Simulation summary

NbWMoS6 (space group Cm)
functional: r²SCAN+D3(BJ)
DOS near EF (about ±0.2 eV): 0.304 states/eV per atom

W6RhPt (space group P4/mmm)
functional: r²SCAN
DOS near EF (about ±0.2 eV): 0.815 states/eV per atom

Mg2Y (space group P63/mmc)
functional: MACE-MPA-0 (machine-learned potential)
formation enthalpy: 0.04 eV per atom

TiSi3O8 (space group P3m1), (10-10) plane strained biaxially by +1.5%
functional: r²SCAN
unit-cell parameter c: 9.090 Å
calculated density: 1.910 g/cc
mean nearest-neighbour (NN) spacing: 1.631 Å
distance from titanium to the closest atom in its first coordination shell: 1.772 Å
longest Ti–X distance (X = first-shell neighbor): 1.838 Å
εzz (z normal to the (10-10) plane): -1.621 %

ordered GaTe0.5S0.5 (space group P-6m2), (0001) plane strained biaxially by -0.75%
functional: PBE+D3(BJ)
total energy per atom referenced to zero strain: 1.059 meV/atom
mean in-plane stress σ∥ (positive = tensile): -0.778 GPa

ZrS2 (zirconium disulfide) (space group P21/c)
functional: GFN1-xTB (tight binding)
volume: 21.1 Å^3/atom

MnCo (space group Pm-3m)
functional: optB86b-vdW
volume: 11.3 Å^3/atom

LiNiGa (space group P-62m), lattice fixed to that of TiNiGa
functional: PBE
DOS near EF (about ±0.2 eV): 0.504 states/eV per atom

In3SbS3 (space group R3c), lattice fixed to that of Ag3SbS3
functional: HSE06@PBE
calculated Eg: 1.32 eV

LiLaTiO4 (space group P4/nmm), -2.25% biaxial strain in the (001) plane, other dimensions held
functional: PBE
total energy per atom referenced to zero strain: 13.41 meV/atom
mean in-plane stress σ∥ (positive = tensile): -7.610 GPa

Ti3Si5C8 (space group P-4), lattice fixed to that of Zr3Si5C8
functional: LDA
calculated Eg: 1.07 eV

Sr6CN2Te (space group P4/mmm), external pressure of 4 GPa
functional: PBEsol
relative change in volume ΔV/V0: -6.935 %

ordered PbS0.5Se0.5 (space group R-3m), uniaxial strain ε = -0.5% along [1-100]
functional: PBE
lattice constant a: 4.306 Å
unit-cell parameter c: 21.21 Å
calculated density: 7.658 g/cc
mean nearest-neighbour (NN) spacing: 3.032 Å
distance from lead to the closest atom in its first coordination shell: 3.012 Å
longest Pb–X distance (X = first-shell neighbor): 3.094 Å

B2 HfCo
functional: PBE
volume: 16.0 Å^3/atom
experiment: volume = 15.84 Å³/atom (diffraction)

Pt3Zn3Ge2 (space group Pm), (001) plane strained biaxially by -0.8%
functional: PBEsol
lattice constant a: 5.401 Å
b: 3.938 Å
unit-cell parameter c: 5.854 Å
calculated density: 12.36 g/cc
mean nearest-neighbour (NN) spacing: 2.532 Å
distance from germanium to the closest atom in its first coordination shell: 2.512 Å

ordered Ta0.25Nb0.75N (space group P3m1)
functional: PW91
DOS near EF (about ±0.2 eV): 0.556 states/eV per atom

In2GaP3 (space group Imm2), uniaxial strain ε = -2.4% along [001]
functional: HSE06@PBE
calculated Eg: 1.57 eV

BaCr2Fe2O7 (space group R32)
functional: r²SCAN
max. atomic spin moment ms: 3.870 μ_B

TiNbV2N4 (space group P3m1), (0001) plane strained biaxially by -4.5%
functional: PBEsol
volume: 10.7 Å^3/atom

BaPb2Sn3O9 (space group P4/mmm), +3% biaxial strain in the (001) plane, other dimensions held
functional: PBE
mean nearest-neighbour (NN) spacing: 2.275 Å
distance from tin to the closest atom in its first coordination shell: 2.055 Å
longest Sn–X distance (X = first-shell neighbor): 2.136 Å

PtBi (space group Pm-3m)
functional: SCAN
volume: 20.9 Å^3/atom
experiment: PtBi (P63/mmc): volume = 22.13 Å³/atom (diffraction)

TiS (space group P-6m2), +2% uniaxial strain along [0001]
functional: GFN1-xTB (tight binding)
DOS near EF (about ±0.2 eV): 1.936 states/eV per atom
mean Fermi velocity ⟨vF⟩: 0.640 10⁵ m/s
total energy per atom referenced to zero strain: 1.914 meV/atom
axial stress under uniaxial loading (tensile positive): 2.554 GPa

ordered ZrS1.5Se0.5, isolated sheet, lattice fixed to that of Sn2S3Se
functional: r²SCAN
E_vac − E_VBM: 6.46 eV

PtAl3 (space group P4/mmm), on the lattice of CuAl3
functional: PBEsol
remark: doubtful
mean Fermi velocity ⟨vF⟩: 8.002 10⁵ m/s

In3P2As (space group P63mc)
functional: MACE-MPA-0+D3(BJ) (machine-learned potential)
remark: without LO-TO splitting
ω_max(Γ): 334 1/cm

cubic yttrium oxide (space group Ia-3)
functional: PBEsol
lattice constant a: 10.54 Å
calculated density: 5.121 g/cc
mean nearest-neighbour (NN) spacing: 2.240 Å
smallest separation between any yttrium atom and another atom: 2.237 Å
experiment: a = 10.604 Å (bixbyite), density = 5.031 g/cm³ (cubic)

tetragonal stannous fluoride, (001) plane strained biaxially by +2%
functional: PBEsol
lattice constant a: 5.152 Å
unit-cell parameter c: 8.103 Å
calculated density: 4.840 g/cc
mean nearest-neighbour (NN) spacing: 2.125 Å
distance from tin to the closest atom in its first coordination shell: 2.125 Å
longest Sn–X distance (X = first-shell neighbor): 2.339 Å
experiment: unstrained SnF2 (monoclinic, C2/c): density = 4.85 g/cm³

ordered W0.5Mo0.5Se2 (space group P-6m2), (0001) plane strained biaxially by +1%
functional: PBEsol
calculated Eg: 0.82 eV
experiment: W0.5Mo0.5Se2 (monolayer, P63/mmc): optical gap = 1.57 eV (monolayer, 300 K, photoluminescence)

fcc platinum, external pressure of 16 GPa
functional: LAK
DOS near EF (about ±0.2 eV): 1.694 states/eV per atom
mean Fermi velocity ⟨vF⟩: 4.375 10⁵ m/s

PbZnAsI (space group Pmm2)
functional: PBE+D3(BJ)
formation enthalpy: -0.16 eV per atom

SrPbTi2O6 (space group Imm2), uniaxial ε_[001] = +3%, ε⊥ = 0
functional: PBE+U
electron band mass: 0.99 m0

ordered W0.75Mo0.25O3 (space group Pmm2)
functional: HSE06
calculated Eg^dir: 1.467 eV